Within r2SCAN+rVV10, an atomically thin sheet of SnSb2Se2Te2 in No. 160 (1 layer) (remark: doubtful: it includes the strain energy of another functional's geometry) is found to have a formation energy of -0.19 eV/atom.

The (110) surface of HfTi2N3 in I4/mmm (6.5 Å film) was studied in PET-MAD-S 1.6 (machine-learned potential), where its surface energy σ equals 1.41 J m⁻².

Within SCAN, a silicon atom occupying an aluminum lattice site in ordered In1.5Al0.5O3 in No. 146 (1 in 4) (remark: doubtful: it includes the strain energy of another functional's geometry) is found to have a substitution energy E_sub of 2.35 eV.

Within DFT-PBEsol, the (010) face of Ni2Pd3PtSi3 in No. 38 (21.2 Å film) is found to have a vacuum work function of 4.79 eV.

Within DFT-PBE, a neutral titanium antisite on the molybdenum site in MoTiC in No. 156 (27-atom cell, from the pure elements) is found to have a formation enthalpy of -0.56 eV.

2H delafossite silver cobalt oxide was studied in DFT-PBE, where its mean atomic volume equals 11.2 Å³/atom.

ordered AlAs0.5Sb0.5 in No. 156 was studied in DFT-PBEsol, where its theoretical band-gap energy equals 0.28 eV.

TiNbRu2 in Fm-3m was studied in SevenNet-0 (machine-learned potential), where its formation energy equals -0.49 eV/atom.

The (101) face of Bi2O2Se (bismuth oxyselenide) in No. 139 (7.4 Å film) was studied in r2SCAN+rVV10, where its VBM depth below vacuum equals 4.99 eV. Experiment gives Bi2O2Se (I4/mmm) an ionisation energy of 5.1 eV (n-type, valence band level).

BiSeI (bismuth selenoiodide) in No. 62 was studied in DFT (r2SCAN), where its mass density equals 6.548 g/cm^3, its average nearest-neighbour interatomic distance equals 2.889 angstrom, its lattice constant a equals 8.960 angstrom, its unit-cell parameter b equals 4.259 angstrom, its unit-cell parameter c equals 11.03 angstrom and its average distance between Se and its 3 nearest neighbours equals 2.826 angstrom. Measurements on it find a density of 7.16 g/cm³ (298 K, X-ray) and a = 8.697, b = 4.221, c = 10.574 Å (293 K, diffraction, on the paper's own axes).

Within DFT-PBE, a substitutional nickel impurity in face-centered cubic cobalt (6.25% Ni) is found to have a lattice constant a of 3.516 angstrom, a ⟨dNN⟩ (dopant site, 12-fold coordination) of 2.489 angstrom and a per-atom volume change ΔV/V0 of 0.182 %.

Within RPBE, the (11-20) face of ZrBaO2 in No. 160 (7.5 Å film) is found to have a mean density of states in a window of roughly ±0.2 eV centred on EF of 0.666 states/eV per atom.

Within DFT-PBE, InAgAu3 in No. 156 (remark: doubtful) is found to have a mean density of states in a window of roughly ±0.4 eV centred on EF of 0.317 states/eV per atom.

Within DFT (r2SCAN), Sb substituting for Nb (site 1 of 2) in Nb2WMoS8 in Pmm2 (1 in 8) is found to have a mean density of states in a window of roughly ±0.4 eV centred on EF of 0.342 states/eV per atom.

AgLi2Cl3 in No. 71 was studied in hybrid DFT (HSE06), where its theoretical Eg^dir equals 5.306 eV.

The (001) face of NaCl-type scandium monosulfide (10.3 Å film) was studied in DFT-PBE (remark: doubtful: it includes the strain energy of another functional's geometry), where its surface energy σ equals 0.45 J m⁻².